Calculated properties

CsCrBr<sub>3</sub> (C2/c, no. 15) | r²SCAN+U | enthalpy of formation: -1.5 eV/atom
Sr<sub>2</sub>BN<sub>2</sub>Br (R-3m, no. 166) | DFT (PBE) | magnetic moment per atom: 0.0 μ_B/atom
P<sub>4</sub>O<sub>4</sub>S<sub>6</sub> (P-42<sub>1</sub>c, no. 114) | r²SCAN+D4 | enthalpy of formation: -0.8 eV/atom
Pa<sub>2</sub>O (I4<sub>1</sub>/amd, no. 141) | DFT (r2SCAN) | elastic shear modulus: 70.4 GPa | modulus of elasticity: 180 GPa
Rb<sub>2</sub>LiAlSb<sub>2</sub> (Ibam, no. 72) | DFT (PBE) | enthalpy of formation: -0.5 eV/atom
Ta<sub>2</sub>WAu<sub>2</sub> (I4/mmm, no. 139), treated as non-magnetic | DFT (r2SCAN) | bulk modulus K: 231 GPa
Zr<sub>2</sub>NiRh<sub>5</sub>B<sub>2</sub> (I4/mmm, no. 139) | DFT (r2SCAN) | bulk modulus K: 229 GPa
Zr<sub>3</sub>S<sub>4</sub> (Pm-3m, no. 221) | r²SCAN+rVV10 | cell volume per atom: 20 Å³ per atom
KAuBr<sub>3</sub>Cl (P-1, no. 2) | r²SCAN+rVV10 | cell volume per atom: 30 Å³ per atom
BaPr<sub>2</sub>MnS<sub>5</sub> (I4/mcm, no. 140) | DFT (PBE) (remark: 4f moments left out) | maximum atomic magnetic moment μ<sub>max</sub>: 3.74 μ_B | magnetic polarization J: 0.00 T | magnetic energy difference ΔE = E<sub>other</sub> − E<sub>FM</sub> (lowest-energy other order): -57 meV per magnetic atom
pyrochlore Cd<sub>2</sub>Sb<sub>2</sub>O<sub>7</sub> | a Pourbaix diagram (r²SCAN, with tabulated energies of ions and oxides) | max. atomic fraction in aqueous or gaseous species (O and H not counted, pH = 5 to 9, E = 0.6 to 1 V): 50 % | Pilling–Bedworth-type ratio (O-containing solid product volume over parent volume) at the point of lowest stability in the pH 5 to 9, 0.6 to 1 V window: 0.6 | highest energy above the Pourbaix hull in the window pH 5 to 9, 0.6 V to 1 V: 0.01 eV/atom | log10(max. solubility in mol/kg) within the Pourbaix window of pH 5–9 and 0.6 to 1 V: -5.0
Na<sub>5</sub>InS<sub>4</sub> (P2<sub>1</sub>/m, no. 11) | hybrid DFT (HSE06) | calculated direct band gap: 3.06 eV
Fe<sub>3</sub>S<sub>2</sub>Br<sub>5</sub> (Imm2, no. 44) | r²SCAN+U+rVV10 | enthalpy of formation: -0.4 eV/atom
CeNiGe (Pnma, no. 62) | DFT (r2SCAN) | magnetic moment per atom: 0.0 μ_B/atom
Na<sub>3</sub>LuSnO<sub>5</sub> (C2/m, no. 12) | DFT (r2SCAN) | D<sub>calc</sub>: 5.95 g cm⁻³ | energy above the convex hull of competing phases: 41 meV atom⁻¹ | crystal binding energy relative to isolated atoms: 4.84 eV/atom
FeNbI<sub>6</sub> (P-1, no. 2) | r²SCAN+U (remark: the magnetic order is undecided) | maximum atomic magnetic moment μ<sub>max</sub>: 3.61 μ_B | magnetic polarization J: 0.12 T | absolute DOS spin polarization at E<sub>F</sub>: 100 % | magnetic energy difference ΔE = E<sub>other</sub> − E<sub>FM</sub> (lowest-energy other order): 2 meV per magnetic atom
LaReSi (P4/nmm) | DFT (PBE) | D<sub>calc</sub>: 9.04 g cm⁻³ | energy above the convex hull of competing phases: 102 meV atom⁻¹ | crystal binding energy relative to isolated atoms: 5.95 eV/atom | DOS at E<sub>F</sub>: 0.80 per eV per atom
Mo<sub>3</sub>Ru<sub>3</sub>H<sub>4</sub> (P3m1, no. 156) | DFT (r2SCAN) | elastic shear modulus: 162 GPa | modulus of elasticity: 411 GPa
Tl2PbTeBr2 (P3m1) | DFT (r2SCAN) | enthalpy of formation: -0.8 eV/atom
MgAgGa (Pnma, no. 62) | DFT (r2SCAN) | magnetic moment per atom: 0.0 μ_B/atom
schiavinatoite (NbBO<sub>4</sub>) | hybrid DFT (HSE06) | calculated electronic band gap: 4.2 eV
KEuAlNbO<sub>6</sub> (P1, no. 1) | DFT (r2SCAN) (remark: the magnetic order is undecided) | maximum atomic magnetic moment μ<sub>max</sub>: 6.11 μ_B | magnetic polarization J: 0.61 T | absolute DOS spin polarization at E<sub>F</sub>: 99 % | magnetic energy difference ΔE = E<sub>other</sub> − E<sub>FM</sub> (lowest-energy other order): 3 meV per magnetic atom
Tl2ZrBr6 (Fm-3m) | HSEsol | calculated electronic band gap: 3.6 eV
Mg<sub>3</sub>Au (P4<sub>2</sub>/mnm, no. 136) | DFT (r2SCAN) | cell volume per atom: 22 Å³ per atom; vs measured: Mg3Au (P-3c1): volume = 19.96 Å³/atom (diffraction)